ZrOHCl (Pmm2, No. 25) / LDA (remark: doubtful: it includes the strain energy of another functional's geometry) / E_f: -1.59 eV/atom
GaInSSe (P-6m2, No. 187) / LDA (remark: without LO-TO splitting) / highest optical phonon frequency at Γ: 327 cm^-1
indium thallium selenide (InTlSe₂) (I4/mcm, No. 140), +1.5% (001) biaxial strain / PBE+D3 / electronic density of states near the Fermi level (within about 0.2 eV): 0.248 states/eV per atom
zirconium zinc phosphide (ZrZnP) (P-62m, No. 189), ε_[0001] = +1.2%, uniaxial / PBEsol / volume per atom: 15.6 A^3/atom
cotunnite-type SrH₂ (Pnma, No. 62) / PBE / electron band mass: 0.62 m0
SbB₂N₃ (P6₃/mcm, No. 193) / rev-vdW-DF2 / harmonic average of the effective mass of holes over crystal directions: 1.170 m0 / Hill-averaged shear modulus GH: 71.80 GPa / Young's modulus (Voigt–Reuss–Hill average): 185.5 GPa / elastic stiffness coefficient c11: 571.2 GPa / elastic stiffness coefficient c12: 268.8 GPa
PbGeMo₂Te₆ (R3, No. 146), (0001)-plane biaxial strain: +3%, cell clamped out of plane / rev-vdW-DF2 / net magnetic moment μ: 0.41 Bohr magnetons per atom
yttrium osmium phosphide (YOs₄P₁₂) (Im-3, No. 204) / PBE (remark: doubtful) / electronic density of states near the Fermi level (within about 0.4 eV): 0.212 states/eV per atom
WC-type NbN (P-6m2), on the lattice of WN / PBE / electronic density of states near the Fermi level (within about 0.2 eV): 0.097 states/eV per atom / Hill-averaged shear modulus GH: 248.4 GPa / Young's modulus (Voigt–Reuss–Hill average): 616.1 GPa / elastic stiffness coefficient c11: 704.5 GPa / elastic stiffness coefficient c12: 277.4 GPa / elastic stiffness coefficient c13: 189.4 GPa; vs experiment: unstrained NbN (hexagonal epsilon, P63/mmc): shear modulus 201 GPa (ceramic, 300 K, ultrasonic measurements); unstrained NbN (hexagonal): Young's modulus 480 GPa
cadmium zinc sulfide (Cd₇ZnS₈) (P3m1, No. 156), +1.6% (11-20) biaxial strain / Stillinger-Weber (force field) / volume per atom: 24.7 A^3/atom
cubic perovskite CdTlCl₃ / vdW-DF-C09 (remark: without LO-TO splitting) / highest optical phonon frequency at Γ: 279 cm^-1
Cs₃Cl₂Br (Immm, No. 71) / PBE / B0: 12 GPa
gallium aluminum oxide (Ga₃AlO₆) (Cm, No. 8) / mBJ / calculated band gap Eg: 4.84 eV; vs experiment: Al0.5Ga1.5O3 (alloy, monoclinic beta, C2/m): band gap 5.15 eV (film, XPS energy loss onset)
BCT-ZnO, +1% (001) biaxial strain / r²SCAN (remark: without LO-TO splitting) / highest optical phonon frequency at Γ: 590 cm^-1; vs experiment: ZnO (P63mc): highest zone-centre phonon 552 cm⁻¹ (the silent B1 mode, at 10 K, by inelastic neutron scattering, on a single crystal)
niobium hydride (NbH) (I4/mmm, No. 139), +0.75% (001) biaxial strain / r²SCAN / lowest optical-branch frequency at the BZ center (negative for an imaginary mode): -388.8 cm^-1
Mo₂V₂SSe₇ (P3m1, No. 156) / PBE / electronic density of states near the Fermi level (within about 0.4 eV): 0.287 states/eV per atom / spin polarization around the Fermi energy: -20.25 % / max. atomic spin moment ms: 0.850 μ_B
strontium titanium tin oxide (Sr₂TiSnO₆) (Pmm2, No. 25) / SevenNet-l3i5 (machine-learned potential) / volume per atom: 13.2 A^3/atom
BHfN2Cl (I-4m2) / r²SCAN / harmonic average of the effective mass of holes over crystal directions: 1.029 m0
CSiO4 (F-43m) / PBEsol / Hill-averaged shear modulus GH: 70.81 GPa / Young's modulus (Voigt–Reuss–Hill average): 188.3 GPa / elastic stiffness coefficient c11: 240.2 GPa / elastic stiffness coefficient c12: 156.5 GPa / elastic stiffness coefficient c44: 100.7 GPa
GeSi₃ (R3m, No. 160) / B3PW91 / calculated lowest direct band-gap energy E_dir: 2.250 eV
MgLu₄Pd₂Zn intermetallic (R-3m, No. 166), +1.2% (0001) biaxial strain / PBE / volume per atom: 21.9 A^3/atom
GeSi₆C₇ (R3m, No. 160) / optB88-vdW / E_f: 0.69 eV/atom
Cs2GeF6 (Fm-3m) / LDA / volume per atom: 17.7 A^3/atom; vs experiment: volume 20.18 Å³/atom (diffraction)
hafnium niobium chromium nitride (Hf₃Nb₃CrN₇) (Cm, No. 8) / SevenNet-0 (machine-learned potential) / B0: 285 GPa
IrRhCu₆ intermetallic (P-6m2, No. 187), +2.4% (0001) biaxial strain / PBEsol / electronic density of states near the Fermi level (within about 0.2 eV): 0.941 states/eV per atom / mean in-plane stress σ∥ (positive = tensile): 7.633 GPa
hafnium zirconium oxide (HfZrO₄) (P-4m2, No. 115) / vdW-DF / electron band mass: 0.83 m0
MnFePd (I4mm), +3.6% shear strain between [001] and [100] / PW91 / electronic density of states near the Fermi level (within about 0.4 eV): 1.059 states/eV per atom / max. atomic spin moment ms: 3.084 μ_B
copper bismuth oxide (CuBiO₂) (Pnma, No. 62) / HSE06+D3(BJ) / calculated lowest direct band-gap energy E_dir: 1.616 eV
tantalum niobium titanium nitride (Ta₂NbTiN₄) (P3m1, No. 156) / WC / electronic density of states near the Fermi level (within about 0.4 eV): 0.304 states/eV per atom
cadmium zinc sulfide (CdZnS₂) (R3m, No. 160), -1.5% (10-10) biaxial strain / HSE06@PBE / calculated lowest direct band-gap energy E_dir: 2.389 eV
NaK₃Te₂O₆ (P-3, No. 147), -2.4% (0001) biaxial strain / r2SCAN+D4 / harmonic average of the effective mass of holes over crystal directions: 2.154 m0 / total energy per atom referenced to zero strain: 7.071 meV per atom / mean in-plane stress σ∥ (positive = tensile): -2.417 GPa
Ni (P6₃/mmc, No. 194) / LDA / lowest optical-branch frequency at the BZ center (negative for an imaginary mode): 108.8 cm^-1